According to r²SCAN, ordered Sc₀.₅In₀.₅N (space group R3̄m) has a lowest optical phonon at the zone centre (negative if imaginary) of 104.8 cm⁻¹.
At the SevenNet-l3i5 (machine-learned potential) level, ordered Ge₀.₂₅Si₀.₇₅O₂ (space group P2/m) (+2% biaxial strain parallel to (001)) shows a volume of 8.6 Å³ per atom.
According to PBE, Zr2TaNbN4 (space group P-6m2) has a volume of 11.4 Å³ per atom.
At the GFN1-xTB (tight binding) level, SiGe (space group Cm) (+1.2% biaxial strain in the (001) plane) shows an energy relative to the unstrained cell of 2.717 meV/atom and a mean in-plane stress, positive in tension of 1.556 GPa.
At the PET-OMat-S (machine-learned potential) level, Ag3 Cu1 In2 Sn2 (space group Pm) (+0.8% biaxial strain parallel to (100)) shows a volume of 21.6 Å³ per atom.
According to PBEsol, GaInAsSb (space group C2/m) has a shortest distance from Ga to its first shell of neighbours of 2.818 Å and a longest distance from Ga to its first shell of neighbours of 3.084 Å.
According to r²SCAN, Al2 Ga1 In2 N8 Y3 (space group Cm) (+2.4% axial strain along [100] at fixed cross-section) has a mean electron effective mass of 0.66 electron masses.
According to optB88-vdW, WRuIrCo (space group Pmmm) (remark: without LO-TO splitting) has a highest zone-center phonon frequency of 225 cm⁻¹.
According to PBE, fcc platinum has a volume of 15.6 Å³ per atom. Experiment gives Pt (Fm-3m) a volume of 15.09 Å³/atom (diffraction).
According to PBE, w-boron arsenide (-2.4% biaxial strain parallel to (0001)) has an energy relative to the unstrained cell of 19.14 meV/atom and a mean in-plane stress, positive in tension of -9.585 GPa.
According to revPBE, As1 Ga6 P4 Sb1 (space group Pm) has a hole mass (harmonic mean over directions) of 0.181 m_e.
According to PBE+U, Gd4Rh9Si5 (space group R-3m) has a formation energy of -0.99 eV per atom.